DFT (PBE) predicts that Ti3Zr2N5 (space group #12) (-0.75% (001) biaxial strain) has a cell volume per atom of 10.6 A^3/atom.
DFT (PBEsol) predicts that CuCd2MgO4 (space group #160) has a cell volume per atom of 13.7 A^3/atom.
DFT (PBEsol) predicts that ZrHfMgBaO6 (space group #47) has a cell volume per atom of 13.9 A^3/atom.
DFT (PBE) predicts that PbMg5 (space group #155) has a cell volume per atom of 24.0 A^3/atom.
DFT (PBE) predicts that ScYO3 (space group #10) has a cell volume per atom of 12.6 A^3/atom.
DFT (PBEsol) gives TiHf2GeO8 (space group #8) a cell volume per atom of 13.0 A^3/atom.
DFT (PBEsol) gives Ga3B3N5As (space group Cm) a cell volume per atom of 11.2 A^3/atom.
DFT (PBEsol) gives TiN (under 3 GPa) a cell volume per atom of 9.2 A^3/atom. In experiments on TiN (Fm-3m) at ambient pressure, the volume is 9.51 Å³/atom (diffraction).
DFT (PBE) gives TaLaO4 (space group #166) a cell volume per atom of 12.6 A^3/atom. Experiment gives TaLaO4 (Cmc21) a volume of 13.61 Å³/atom (diffraction).
DFT (PBEsol) predicts that PbCdNiFe (space group #99) has a cell volume per atom of 16.3 A^3/atom.
DFT (PBE) gives Bi2TiFeO6 (space group Amm2) (-1.5% biaxial strain in the (001) plane) a cell volume per atom of 15.5 A^3/atom.
DFT-LDA gives Re2V2TaSc (space group #44) a cell volume per atom of 15.4 A^3/atom.
PET-OMat-S (machine-learned potential) gives tetragonal Fe2As (space group #129) a cell volume per atom of 13.4 A^3/atom. As measured, Fe2As (P4/nmm) has a volume of 13.10 Å³/atom (diffraction).
MACE-MPA-0 (machine-learned potential) gives Ti2HfO5 (space group Cm) (-1.2% biaxial strain in the (001) plane) a cell volume per atom of 12.0 A^3/atom.
r2SCAN meta-GGA gives InPS4 (space group #82) a cell volume per atom of 25.0 A^3/atom. Experimentally, it has a volume of 23.87 Å³/atom (diffraction).
DFT (PBE) gives Al3GaSb4 (space group P-43m) a cell volume per atom of 30.2 A^3/atom.
DFT (PBE) gives TiSe2 (space group #29) (under 2 GPa) a cell volume per atom of 20.1 A^3/atom. Experiment gives TiSe2 (P-3m1) at ambient pressure a volume of 21.80 Å³/atom (diffraction).
r2SCAN meta-GGA gives AlScYN3 (space group #6) a cell volume per atom of 11.6 A^3/atom.
DFT (PBEsol) predicts that SrV2P4O14 (space group P-1) (-0.75% uniaxial strain along [010]) has a cell volume per atom of 12.2 A^3/atom.
MACE-MPA-0 (machine-learned potential) gives Cu3Au-type Cu3Pd a cell volume per atom of 12.9 A^3/atom. Measurements on Cu3Pd (Pm-3m) find a volume of 12.56 Å³/atom (diffraction).
PBE+U gives MgCoV2O7 (space group C2) a cell volume per atom of 14.0 A^3/atom.
CHGNet 0.3.0+D3(BJ) (machine-learned potential) gives ZrAl2PbO6 (space group #121) (under 15 GPa) a cell volume per atom of 9.8 A^3/atom.
r2SCAN+D3(BJ) gives PtHfSe4 (space group #10) (-0.5% (100) biaxial strain) a cell volume per atom of 23.3 A^3/atom.
DFT (PBEsol) gives ZnCdTe2 (space group #156) (-0.8% (0001) biaxial strain) a cell volume per atom of 30.4 A^3/atom.